Calculated properties

1. orthorhombic Cd3AsCl3 (#62): DFT-HSE06 computed minimum direct band gap 2.55 eV, computed Eg (with SOC) 2.46 eV
2. triclinic CaAl2Si6O16 (#1): DFT-HSE06 computed minimum direct band gap 6.40 eV, computed Eg (with SOC) 6.40 eV
3. C14H19NO2 (P21): DFT-HSE06 computed minimum direct band gap 4.34 eV, computed Eg (with SOC) 4.34 eV
4. FrAgO (I4/mmm): DFT-HSE06 computed minimum direct band gap 2.47 eV, computed Eg (with SOC) 2.44 eV, computed minimum vertical band gap in the presence of SOC 2.44 eV
5. triclinic Fe3(AsO4)2(O2)4 (#1): DFT-HSE06 computed minimum direct band gap 3.38 eV
6. monoclinic KBa2LaS4 (#10): DFT-HSE06 computed minimum direct band gap 2.37 eV, computed Eg (with SOC) 2.35 eV
7. hexagonal K5CuAs2 (#194): DFT-HSE06 computed minimum direct band gap 1.05 eV, computed Eg (with SOC) 1.00 eV
8. tetragonal RbMnBr2F (#123): DFT-HSE06 computed minimum direct band gap 5.08 eV
9. tetradymite-type Sb2Te2Se (R-3m): GW (G₀W₀@HSE06) computed minimum direct band gap 0.44 eV, VBM quasiparticle weight Z 0.77, QP weight at the CBM 0.78 [experiment: band gap = 0.34 eV (296 K, optical transmission)]
10. monoclinic RbK2GeF8 (#10): DFT-r2SCAN computed minimum direct band gap 2.61 eV
11. monoclinic K3NdTm2S6 (#12): r2SCAN+rVV10 (remark: 4f levels left out) computed minimum direct band gap 3.00 eV
12. α-BaZr(PO4)2 (C2/m): DFT-HSE06 computed minimum direct band gap 6.20 eV, computed Eg (with SOC) 6.17 eV
13. Sr2Ca2BiSbO (I4mm): DFT-HSE06 computed minimum direct band gap 1.47 eV, computed Eg (with SOC) 0.89 eV, computed minimum vertical band gap in the presence of SOC 1.00 eV
14. trigonal CaInP (#156): DFT-HSE06 computed minimum direct band gap 1.57 eV, computed Eg (with SOC) 0.82 eV
15. monoclinic Mn3O2F6 (#7): DFT-HSE06 computed minimum direct band gap 1.70 eV
16. FeSO3 (R-3): DFT-HSE06 computed minimum direct band gap 4.06 eV
17. HfCrRuGa (F-43m): DFT-HSE06 computed minimum direct band gap 0.21 eV
18. Y2MnScS6 (P21/c): DFT-HSE06 computed minimum direct band gap 1.05 eV
19. rhombohedral Li2CaSnBr6 (#146): DFT-HSE06 computed minimum direct band gap 4.06 eV, computed Eg (with SOC) 3.93 eV, computed minimum vertical band gap in the presence of SOC 3.98 eV
20. cubic NaLi3Zn4F12 (#204): DFT-HSE06 computed minimum direct band gap 6.66 eV, computed Eg (with SOC) 6.59 eV
21. Ba3Sc2O5Te (P4/mmm): GW (G₀W₀@r2SCAN) computed minimum direct band gap 3.46 eV, VBM quasiparticle weight Z 0.80, QP weight at the CBM 0.82, computed Eg (with SOC) 3.20 eV, computed minimum vertical band gap in the presence of SOC 3.20 eV
22. triclinic C17H13ClN4O (#2): DFT-HSE06 computed minimum direct band gap 2.77 eV, computed Eg (with SOC) 2.73 eV
23. RbNa2Sn2I7 (Imm2): r2SCAN+rVV10 computed minimum direct band gap 1.03 eV, computed Eg (with SOC) 0.80 eV
24. cubic Cs2Ba2(CO3)3 (#199): DFT-HSE06 computed minimum direct band gap 6.29 eV, computed Eg (with SOC) 6.25 eV
25. triclinic Ca2CrNb2O8 (#2): DFT-HSE06 computed minimum direct band gap 2.84 eV
26. triclinic TlHg2InBr4 (#1): DFT-HSE06 computed minimum direct band gap 2.35 eV, computed Eg (with SOC) 2.06 eV, computed minimum vertical band gap in the presence of SOC 2.21 eV
27. trigonal BaSnGe (#156): DFT-r2SCAN computed minimum direct band gap 0.13 eV, computed Eg (with SOC) 0.06 eV
28. monoclinic ZnSe3O9 (#9): DFT-r2SCAN computed minimum direct band gap 3.79 eV
29. monoclinic LiPb2B5O10 (#11): DFT-HSE06 computed minimum direct band gap 5.12 eV, computed Eg (with SOC) 4.45 eV, computed minimum vertical band gap in the presence of SOC 4.78 eV
30. tetragonal SrCuSF (#129): DFT-HSE06 computed minimum direct band gap 2.88 eV, computed Eg (with SOC) 2.86 eV [experiment: band gap = 3.1 eV]
31. monoclinic LiBa3TcO6 (#15): DFT-HSE06 computed minimum direct band gap 1.46 eV
32. tetragonal Ba4NpN5 (#79): DFT-HSE06 computed minimum direct band gap 1.95 eV, computed Eg (with SOC) 1.46 eV, computed minimum vertical band gap in the presence of SOC 1.75 eV